DFT results

* cubic Ni2 Ti1 (Fd-3m, #227): HSE06 volume 12.2 Å³ per atom
* orthorhombic zinc telluride (ZnTe) (Pmmn, #59): r2SCAN volume 30.9 Å³ per atom [measured: ZnTe (F-43m): volume 28.08 Å³/atom (diffraction)]
* Sc2TeSe3 (Cm): r2SCAN volume 23.2 Å³ per atom
* Co2Si3 (P-3m1): HSE06 volume 11.4 Å³ per atom
* CaNiF6 (R-3), +1.5% uniaxial strain along [1-100]: r2SCAN+rVV10 volume 12.4 Å³ per atom
* tetragonal Ag1 Co1 Sn4 (P4/mmm, #123): LDA volume 21.3 Å³ per atom
* cubic manganese (Mn) (Pm-3n, #223): SevenNet-l3i5 (machine-learned potential) volume 11.1 Å³ per atom [measured: Mn (I-43m): volume 12.21 Å³/atom (298 K, diffraction)]
* ZrPtNi4 (F-43m), at 2.5 GPa: PBEsol volume 12.4 Å³ per atom
* monoclinic Al1 Ga2 H3 K3 Sb3 (Cm, #8): r2SCAN volume 25.8 Å³ per atom
* rhombohedral Mg1 O2 Zn1 (R3m, #160), at 2.5 GPa: PBEsol volume 11.6 Å³ per atom
* monoclinic iodyl fluoride (IO2F) (Cc, #9): HSE06+D3(BJ) (remark: doubtful: it relaxed to a cell whose proportions differ from the given one's by over 8%) volume 15.6 Å³ per atom
* tetragonal titanium diselenide (TiSe2) (I4_1/amd, #141): PBEsol volume 21.3 Å³ per atom [measured: TiSe2 (P-3m1): volume 21.80 Å³/atom (diffraction)]
* cubic Au1 Sb1 Sn1 (F-43m, #216): SevenNet-0 (machine-learned potential) volume 27.0 Å³ per atom
* Ruddlesden–Popper Sr3Ti2O7, -1.6% biaxial strain in the (001) plane: r2SCAN+D3(BJ)-ATM volume 12.5 Å³ per atom [measured: unstrained Sr3Ti2O7 (I4/mmm): volume 12.92 Å³/atom (diffraction)]
* tetragonal Ca1 Mo2 O4 (I4_1/amd, #141): r2SCAN0 volume 12.2 Å³ per atom
* tetragonal Ca1 Sr1 Te2 (P4/mmm, #123): PET-OMat-S (machine-learned potential) volume 35.5 Å³ per atom